DFT results

BaAgCuS2 in P4/nmm, tetragonal was studied in r²SCAN, where its average volume per atom equals 21 Å³/atom.
GdAu2Sn in Fm-3m, cubic was studied in r²SCAN, where its average volume per atom equals 22 Å³/atom.
FeCr4S8 in F-43m, cubic was studied in r²SCAN, where its ΔH_f equals -0.9 eV atom⁻¹.
cubic perovskite TiSnO3 was studied in GGA-PBE, where its density ρ equals 5.80 g/cm3, its E_hull (compound itself excluded from the hull) equals 168 meV atom⁻¹ and its cohesive energy E_c equals 5.74 eV atom⁻¹.
Within r2SCAN+rVV10, KSr2Cl5 in I4/mcm, tetragonal is found to have a magnetic moment per atom of 0.0 μ_B/atom.
Al2O3 in Pna21 was studied in r²SCAN, where its average volume per atom equals 9 Å³/atom. Measurements on it find a volume of 9.03 Å³/atom (diffraction).
Within r²SCAN, BaTiN2 in I-42d, tetragonal is found to have a magnetic moment per atom of 0.0 μ_B/atom.
SrLuCuSe3 in Cmcm was studied in r²SCAN, where its average volume per atom equals 24 Å³/atom.
Cs2CuNbSe4 in Fddd was studied in r2SCAN+rVV10, where its density ρ equals 4.65 g/cm3, its E_hull (compound itself excluded from the hull) equals -16 meV atom⁻¹ and its cohesive energy E_c equals 4.07 eV atom⁻¹.
MgMn2O4 (magnesium manganite) in Pm, monoclinic was studied in r2SCAN+U, where its ΔH_f equals -2.2 eV atom⁻¹.
Hg3Mn2Se5 in I-4m2 was studied in r2SCAN+rVV10, where its maximum on-site magnetic moment equals 4.24 Bohr magnetons, its magnetisation μ_0M equals 0.00 T and its min(E_non-FM) − E_FM equals -92.3 meV per magnetic atom.
CsFeTiO4 in Cc, monoclinic was studied in r²SCAN, where its density ρ equals 3.75 g/cm3 and its cohesive energy E_c equals 5.53 eV atom⁻¹.
Sc2CBr2 in P-3m1 was studied in r2SCAN+rVV10, where its average volume per atom equals 20 Å³/atom.
CrF3 (chromium(III) fluoride) in I4_132, cubic was studied in r2SCAN+U, where its average volume per atom equals 18 Å³/atom.
KMnFeS3 in C222_1, orthorhombic was studied in r2SCAN+rVV10, where its calculated direct band gap equals 0.84 eV.
Within r2SCAN+rVV10, Li2NiFe2O5 in I4/mmm, tetragonal is found to have a maximum on-site magnetic moment of 3.61 Bohr magnetons, a magnitude of the spin polarization at the Fermi level of 93 % and a min(E_non-FM) − E_FM of -36 meV per magnetic atom.